HSE06@PBE run on LiBiO3 (R-3) finished: theoretical smallest valence-to-conduction band gap at the same k-point = 2.579 eV [experimental value: LiBiO3 (Pccn): band gap 1.63 eV]
GLLB-SC run on HgSbSeS2, sheet, +3.2% biaxial strain in its plane finished: theoretical smallest valence-to-conduction band gap at the same k-point = 2.442 eV
HSE06@PBE run on ordered Ga0.5Al0.5N (P3m1, #156), (0001) in-plane biaxial strain of -1% finished: theoretical smallest valence-to-conduction band gap at the same k-point = 4.259 eV
GW (G0W0 from PBEsol) run on In2BP2As (Imm2) finished: theoretical smallest valence-to-conduction band gap at the same k-point = 1.170 eV
DFT-PBEsol run on ordered Cd0.5Zn0.5S (P3m1, #156) finished: theoretical smallest valence-to-conduction band gap at the same k-point = 1.316 eV
PBE0 run on SSe5Zn6 (R3, #146) finished: theoretical smallest valence-to-conduction band gap at the same k-point = 3.313 eV
HSE06@PBE run on BaO6PbZr2 (Amm2, #38), (001) in-plane biaxial strain of +1.2% finished: theoretical smallest valence-to-conduction band gap at the same k-point = 4.899 eV
DFT (r2SCAN) run on HfO2 (P3121), +4.5% shear strain between [11-20] and [1-100] finished: theoretical smallest valence-to-conduction band gap at the same k-point = 5.046 eV [experimental value: unstrained HfO2 (phase not stated): smallest direct gap 5.9 eV]
WC run on Ba2O6TiZr (P4mm, #99), (110) in-plane biaxial strain of -1% finished: theoretical smallest valence-to-conduction band gap at the same k-point = 2.518 eV
DFT (r2SCAN) run on HfO8Ti2Zr (Cm, #8), under +1.12% shear between [010] and [100] finished: theoretical smallest valence-to-conduction band gap at the same k-point = 3.424 eV
hybrid DFT (HSE06) run on ordered Cd0.5Hg0.5Te (P-4m2, #115), at 3 GPa finished: theoretical smallest valence-to-conduction band gap at the same k-point = 0.809 eV
HSE06@PBE run on SnSi3O8 (P3), +3% biaxial strain in the (0001) plane finished: theoretical smallest valence-to-conduction band gap at the same k-point = 5.238 eV
DFT-PBEsol run on pyrite-type RuS2 (Pa-3, #205) finished: theoretical smallest valence-to-conduction band gap at the same k-point = 0.758 eV [experimental value: smallest direct gap 1.85 eV]
DFT-PBE run on AlB5N6 (P3m1, #156) finished: theoretical smallest valence-to-conduction band gap at the same k-point = 4.610 eV
DFT (LDA) run on ordered Mg0.5Zn0.5O (P4mm, #99), +1.5% [001] uniaxial strain, lateral dimensions fixed finished: theoretical smallest valence-to-conduction band gap at the same k-point = 2.768 eV [experimental value: Mg0.5Zn0.5O (alloy, P63mc): band gap 4.5 eV (film)]
PBEsol0 run on CdPbS2 (P3m1, #156), constrained to the PbCdSe2 lattice finished: theoretical smallest valence-to-conduction band gap at the same k-point = 2.962 eV
DFT-PBEsol run on ordered Ge0.25Si0.75 (P3m1, #156), (0001) in-plane biaxial strain of -2.4% finished: theoretical smallest valence-to-conduction band gap at the same k-point = 0.953 eV
HSEsol run on O5TiW (Pmn21, #31), (001) in-plane biaxial strain of +0.5% finished: theoretical smallest valence-to-conduction band gap at the same k-point = 3.249 eV
hybrid DFT (HSE06) run on AlNbO4 (P-4m2, #115) finished: theoretical smallest valence-to-conduction band gap at the same k-point = 3.581 eV
HSE06@PBE run on MgCdSiGeO6 (R3), +2.25% biaxial strain in the (0001) plane finished: theoretical smallest valence-to-conduction band gap at the same k-point = 4.150 eV
hybrid DFT (HSE06) run on BiNa6P (R-3m, #166), (0001) in-plane biaxial strain of +2.4% finished: theoretical smallest valence-to-conduction band gap at the same k-point = 0.404 eV
PBE0 run on Ge8S3Se2Te3 (C2/m, #12), at 3 GPa finished: theoretical smallest valence-to-conduction band gap at the same k-point = 0.687 eV
HSE06@PBE run on wurtzite MgTe (P63mc), +2.4% uniaxial strain along [0001], other dimensions held finished: theoretical smallest valence-to-conduction band gap at the same k-point = 2.965 eV [experimental value: unstrained MgTe (β, wurtzite, P63mc): band gap 3.49 eV (direct)]
DFT (LDA) run on Mg2SSe (P-4m2), +1.2% biaxial strain in the (001) plane finished: theoretical smallest valence-to-conduction band gap at the same k-point = 2.747 eV